First-principles data

At the GGA-PBEsol level, Cu2ScAlO4 [R-3m] (1 + 1 superlattice) shows an ε∞ (isotropic average) of 5.905, a strong optical absorption onset E_onset at 10 μm⁻¹ of 2.278 eV, a reflectance at 589 nm of 25.73 %, a refractive index at a wavelength of 589 nm of 3.054, a k at 589 nm of 0.105 and a refractive index at a wavelength of 193 nm of 1.712.
At the GGA-PBEsol level, YLuBi2O8 [P-1] ((2,2) superlattice) (remark: doubtful) shows an ε∞ (isotropic average) of 6.838 and a directionally averaged long-wavelength refractive index of 2.615.
At the GGA-PBEsol level, Al2SbAs [Cmmm] (1 + 1 superlattice) (remark: doubtful) shows an ε∞ (isotropic average) of 10.57 and a directionally averaged long-wavelength refractive index of 3.251.
According to GGA-PBEsol, CsZnP [P63/mmc] (remark: doubtful) has an ε∞ (isotropic average) of 8.904 and a directionally averaged long-wavelength refractive index of 2.984.
At the GGA-PBEsol level, CsKBa2Sb2 [P-6m2] (2 + 2 superlattice) (remark: doubtful) shows an ε∞ (isotropic average) of 9.957 and a directionally averaged long-wavelength refractive index of 3.155.
At the GGA-PBEsol level, SnPbSb2O4ICl [Amm2] ((1,1) superlattice) (remark: doubtful: it relaxed to a cell whose proportions differ from the given one's by over 8%) shows an ε∞ (isotropic average) of 6.871 and a directionally averaged long-wavelength refractive index of 2.621.
At the GGA-PBEsol level, CdHgC2N4 [P-3m1] ((3,3) superlattice) (remark: doubtful) shows an ε∞ (isotropic average) of 5.558 and a directionally averaged long-wavelength refractive index of 2.357.
According to GGA-PBEsol, GeO2 [I41/amd] has an ε∞ (isotropic average) of 4.038, a directionally averaged long-wavelength refractive index of 2.010 and a double refraction (ne − no) of 0.014. Experimentally, GeO2 (P42/mnm) has an electronic permittivity of 4.1 (in the basal plane). Experimentally, GeO2 (hexagonal, P3121) has a size of the birefringence of 0.04. Experimentally, GeO2 (quartz, P3121) has a refractive index of 1.735.